DFT results

## rhombohedral In5AlN6 (R3, No. 146)
TPSS results
volume: 14.9 Å³ per atom

## rhombohedral SnSb7 (R3m, No. 160), -0.5% uniaxial deformation along [11-20]
SevenNet-0 (machine-learned potential) results
volume: 32.0 Å³ per atom

## orthorhombic ZnSiO3 (Imm2, No. 44), +1.2% uniaxial deformation along [100]
SevenNet-l3i5+D3(BJ) (machine-learned potential) results
volume: 8.9 Å³ per atom
observed: unstrained ZnSiO3 (C2/c): volume = 11.05 Å³/atom (diffraction)

## hexagonal Li2NF (P-6m2, No. 187)
SevenNet-l3i5 (machine-learned potential) results
volume: 9.6 Å³ per atom

## trigonal ordered Cd0.5Zn0.5Se (P3m1, No. 156)
DFT (PBE) results
volume: 26.7 Å³ per atom

## monoclinic TaW7 (P2/m, No. 10)
PET-MAD-S 1.6 (machine-learned potential) results
volume: 16.2 Å³ per atom

## 2H-Si0.5Ge0.5, under biaxial strain of +3.6% in the (0001) plane
Tersoff (force field) results
volume: 22.5 Å³ per atom

## rhombohedral ordered Ge0.25Si0.75 (R3m, No. 160)
GFN1-xTB (tight binding) results
volume: 22.5 Å³ per atom

## WSiC2 (P-4m2)
DFT (LDA) results
volume: 11.4 Å³ per atom

## tetragonal In2BAlN4 (I-4, No. 82)
PBE+D4 results
volume: 11.2 Å³ per atom

## delta′-Ti2N (I41/amd, No. 141), under biaxial strain of +2% in the (001) plane
GFN1-xTB (tight binding) results
volume: 12.4 Å³ per atom
observed: unstrained Ti2N (I41/amd): volume = 12.58 Å³/atom (diffraction)

## tetragonal Li2Be2CTe (P4mm, No. 99), external pressure of 10 GPa
PW91 results
volume: 11.5 Å³ per atom

## orthorhombic AlB3As4 (Pmm2, No. 25)
PBE+D4 results
volume: 19.2 Å³ per atom

## orthorhombic ordered Sn0.25Si0.75 (Fmm2, No. 42), under biaxial strain of -1.5% in the (010) plane
GFN1-xTB (tight binding) results
volume: 25.1 Å³ per atom

## rhombohedral ZnIn2SiO6 (R-3, No. 148), under biaxial strain of +3% in the (0001) plane
DFT (PBE) results
volume: 11.3 Å³ per atom

## tetragonal LaRhGe3 (I4mm, No. 107)
rev-vdW-DF2 results
volume: 20.6 Å³ per atom

## hexagonal Au2In (P63/mmc, No. 194), external pressure of 15 GPa
PET-OMat-S (machine-learned potential) results
volume: 17.5 Å³ per atom

## B5N2As3 (Imm2), at 8 GPa
GFN1-xTB (tight binding) results
volume: 9.7 Å³ per atom

## rhombohedral ordered Ba0.5Sr0.5O (R-3m, No. 166), under biaxial strain of -3% in the (0001) plane
DFT (PBE) results
volume: 19.0 Å³ per atom

## KCu4Se3 (P4/mmm), +2.4% uniaxial strain along [100]
DFT (PBEsol) results
volume: 19.0 Å³ per atom

## LaAgOS (P3m1)
PET-OMat-S (machine-learned potential) results
volume: 22.3 Å³ per atom
observed: LaAgOS (P4/nmm): volume = 18.74 Å³/atom (diffraction)

## C54 TiSi2, external pressure of 5 GPa
PET-OMat-S (machine-learned potential) results
volume: 13.7 Å³ per atom
observed: TiSi2 (Fddd) at ambient pressure: volume = 14.14 Å³/atom (diffraction)

## rhombohedral ordered Mg0.5Zn0.5O (R-3m, No. 166)
DFT (LDA) results
volume: 9.2 Å³ per atom

## rhombohedral ScCdInO4 (R3m, No. 160), external pressure of 5 GPa
SevenNet-0 (machine-learned potential) results
volume: 13.7 Å³ per atom

## trigonal Ta5MoC3N3 (P3m1, No. 156)
DFT (PBEsol) results
volume: 10.5 Å³ per atom

## Al2B2N3As (P3m1)
DFT (PBEsol) results
volume: 10.3 Å³ per atom

## cubic RbGeBr3
PBE+D3(BJ) results
volume: 32.8 Å³ per atom
observed: RbGeBr3 (Pna21): volume = 34.80 Å³/atom (diffraction)

## NaC12 (P6/mmm)
GFN1-xTB (tight binding) results
volume: 9.2 Å³ per atom

## cubic Sb2Pb2O7, +2% uniaxial deformation along [110]
DFT (PBE) results
volume: 14.7 Å³ per atom
observed: unstrained Sb2Pb2O7 (Fd-3m): volume = 12.78 Å³/atom (diffraction)

## rhombohedral Y3AlN4 (R-3m, No. 166)
DFT (PBE) results
volume: 13.2 Å³ per atom

## alpha-AlF3 (R-3c)
AM05 results
volume: 11.4 Å³ per atom
observed: volume = 10.92 Å³/atom (diffraction)

## NaNdS2 (R-3m), -1% biaxial strain in the (0001) plane
DFT (PBE) results
volume: 24.2 Å³ per atom